Computed values

* hexagonal YPd₂Cu₃ (P6/mmm, #191): r²SCAN electrons per atom (filled shells, Y 4d) 1.9, band centre from the Fermi level (filled shells, Y 4d) -3.05 eV, electrons per atom (filled shells, Pd 4d) 9.4, band centre from the Fermi level (filled shells, Pd 4d) -3.36 eV, electrons per atom (filled shells, Cu 3d) 9.7, band centre from the Fermi level (filled shells, Cu 3d) -2.93 eV
* Zr6CuBi2 (P-62m): r²SCAN shear modulus 60.4 GPa, Young's modulus 153 GPa, Poisson ratio 0.27, density 8.46 g/cm³, hydrostatic bulk modulus 109 GPa, universal anisotropy index 0.11
* zircon-type YAsO4 (I41/amd): r²SCAN hole mass (in the ab plane) 2.6 m_e, hole mass (along c) 6.5 m_e
* tetragonal La₂MgPt₄Sb₃ (P4̄m2, #115): r²SCAN plasma frequency 3.72 eV, rms Fermi velocity 5.11 ×10⁵ m/s, resistivity times mean free path 19.6 ×10⁻¹⁶ Ω m², lowest plasma frequency 3.34 eV, highest plasma frequency 3.90 eV, resistivity times mean free path along best axis 17.3 ×10⁻¹⁶ Ω m²
* cubic LaPd₄Ag (F4̄3m, #216): r²SCAN formation energy -0.56 eV/atom
* orthorhombic Sr₂Pd₃Zn₅ (Ibam, #72): r²SCAN mean Bader basin volume (Sr) 18.9 Å³, mean Bader basin volume (Pd) 24.4 Å³, mean Bader basin volume (Zn) 17.5 Å³
* CuCr4Se8 (F-43m): r²SCAN states at the Fermi level per eV per atom of its element (Cu 3d) 0.43, states at the Fermi level per eV per atom of its element (Cr 3d) 0.38, states at the Fermi level per eV per atom of its element (Se 4p) 0.40
* cubic rubidium hexaiodotellurate: HSE calculated band gap 1.71 eV [expt.: Rb2TeI6 (P4/mnc): optical gap = 1.46 eV (300 K, diffuse reflectance)]